At the DFT (LDA) level, CsRbNa2Se2 (P4mm) shows a computed direct band gap of 1.807 eV.
Experiment gives ZrO2 (monoclinic, P21/c) a smallest direct gap of 5.3 eV (electron energy loss spectroscopy). According to MN12-SX, ZrO2 (Pca21) has a computed direct band gap of 5.966 eV.
Measurements on unstrained GaSb (sphalerite, F-43m) find a band gap of 0.72 eV (at Γ). According to SCAN0, zinc-blende GaSb (F-43m) (+1.6% biaxial strain in the (111) plane) has a computed direct band gap of 1.095 eV.
At the DFT (PBEsol) level, Na2YCuI5Br (P1) shows a computed direct band gap of 2.589 eV.
At the DFT (PBEsol) level, Al4PAs2Sb (Pmm2) shows a computed direct band gap of 0.672 eV.
At the r2SCAN50 level, BeSiP2 (I-42d) shows a computed direct band gap of 3.953 eV.
At the HSEsol level, ZrSn2S2Se4 (P3m1) (uniaxial strain ∥ [0001]: -1.2%) shows a computed direct band gap of 1.568 eV.
At the GW (G0W0@r2SCAN) level, Au3AlGa2O6 (C2/m) shows a computed direct band gap of 1.653 eV.